{"compound": "cubic Si3N4", "space_group": "I-43d", "system": "fixed Ge3N4 cell", "method": "LDA", "calculated VBM–CBM gap [eV]": 3.17, "lab value": "unstrained Si3N4 (amorphous): band gap 5.0 eV (stoichiometric)"}
{"compound": "B2 AgMg", "method": "PBE", "E_form [eV atom⁻¹]": -0.26, "lab value": "formation enthalpy -9.2 kcal/mol (298 K)"}
{"compound": "B2 FeCo", "method": "EAM (force field)", "volume [A^3/atom]": 11.4, "lab value": "volume 11.66 Å³/atom (diffraction)"}
{"compound": "orthorhombic ordered Sn0.5Ge0.5O2", "space_group": "Cmmm", "method": "PBE", "E_form [eV atom⁻¹]": -1.58}